When BiOBr2 (space group C2/m) is calculated with HSE06, the calculated least direct gap is 2.49 eV.
When V2O5 (Pmmn) is measured, the smallest direct gap is 2.3 eV (powder, diffuse reflectance). When vanadium(V) oxide (space group I4/m) (non-spin-polarized) is calculated with r2SCAN, the calculated least direct gap is 1.77 eV.
When Hg2(CN2)Cl2 (space group P21/c) is calculated with r2SCAN, the calculated least direct gap is 2.24 eV.
When Ba2BiBrCl6 (space group Immm) is calculated with HSE06, the calculated least direct gap is 3.33 eV.
In the lab, Ga2BaSiSe6 (trigonal, R3) shows a band gap of 2.88 eV. We ran HSE06 on Ga2BaSiSe6 (space group P1) and found that its calculated least direct gap is 3.29 eV.
We ran HSE06 on CaMgGeO4 (space group Pnma) and found that its calculated least direct gap is 5.59 eV.
We ran HSE06 on TlLiK2F6 (space group Fm-3m) and found that its calculated least direct gap is 5.55 eV.
When barium pyroarsenate (space group C2) is calculated with HSE06, the calculated least direct gap is 5.66 eV.
We ran HSE06 on Cs2TeI2Cl4 (space group I4/mmm) and found that its calculated least direct gap is 2.45 eV.
We ran HSE06+D3 on AgHgGaTe3 (space group Cm) and found that its calculated least direct gap is 0.49 eV, its density is 6.86 g/cm³ and its energy above competing phases is 20 meV/atom.
In experiments on CuInTe2 (I-42d), the band gap is 1.0 eV and the density is 6.1 g/cm³ (chalcopyrite). When chalcopyrite copper indium telluride is calculated with HSE06, the calculated least direct gap is 1.04 eV, the density is 5.89 g/cm³ and the energy above competing phases is -65 meV/atom.
We ran HSE06 on HgPbP2Se6 (space group Pc) and found that its calculated least direct gap is 2.23 eV.
We ran PBEsol on HgSO4 (space group Pmn21) and found that its calculated least direct gap is 1.88 eV.
We ran HSE06 on Ag6SbAsS6 (space group R3) and found that its calculated least direct gap is 2.45 eV.
We ran HSE06 on ZnBa2O2Te (space group P4/mmm) and found that its calculated least direct gap is 0.88 eV.
We ran HSE06 on ZnC8N6 (space group Pmna) and found that its calculated least direct gap is 4.38 eV.
We ran HSE06 on perovskite KCuF3 (space group I4/mcm) and found that its calculated least direct gap is 4.41 eV.
When Bi3LaO4S2 (space group Amm2) is calculated with PBEsol, the calculated least direct gap is 2.02 eV.
When BiScBr6 (space group R-3) is calculated with HSE06, the calculated least direct gap is 3.48 eV.
We ran HSE06 on Be2W2BN5 (space group R3m) and found that its calculated least direct gap is 2.35 eV.
In experiments on CaSnN2 (R-3m), the band gap is 2.3 eV (UV-vis diffuse reflectance). When CaSnN2 (space group I-42d) is calculated with HSE06, the calculated least direct gap is 2.39 eV, the density is 4.90 g/cm³ and the energy above competing phases is 30 meV/atom.
When TiLaCsO4 (space group P4/nmm) is calculated with r2SCAN, the calculated least direct gap is 2.51 eV.
We ran HSE06 on double perovskite InAgCs2F6 and found that its calculated least direct gap is 4.30 eV, its density is 5.21 g/cm³ and its energy above competing phases is -29 meV/atom.
When NaSbP2S6 (space group P2_1) is calculated with HSE06, the calculated least direct gap is 3.03 eV and the calculated band gap with spin-orbit coupling is 2.85 eV.
When scandium oxybromide (space group Cmcm) is calculated with HSE06, the calculated least direct gap is 4.95 eV.
When Fe2GdH6 (space group F-43m) is calculated with HSE06, the calculated least direct gap is 1.52 eV and the density is 6.25 g/cm³.
We ran HSE06 on Ca7Mg5Te4O24 (space group P-4) and found that its calculated least direct gap is 5.07 eV and its calculated band gap with spin-orbit coupling is 5.07 eV.
When Th2O3Se (space group P4/nmm) is calculated with HSE06, the calculated least direct gap is 2.07 eV.
When BaLiSb (space group Pnma) is calculated with HSE06+D3, the calculated least direct gap is 0.94 eV, the density is 5.19 g/cm³ and the energy above competing phases is -84 meV/atom.
We ran HSE06 on Rb2H2O (space group Cm) and found that its calculated least direct gap is 4.80 eV.
Experiment gives TiO2 (anatase, I41/amd) a smallest direct gap of 3.5 eV. We ran HSE06 on titanium dioxide (space group I4/mmm) and found that its calculated least direct gap is 3.86 eV.
We ran HSE06 on MgPb3I8 (space group R-3m) and found that its calculated least direct gap is 3.03 eV.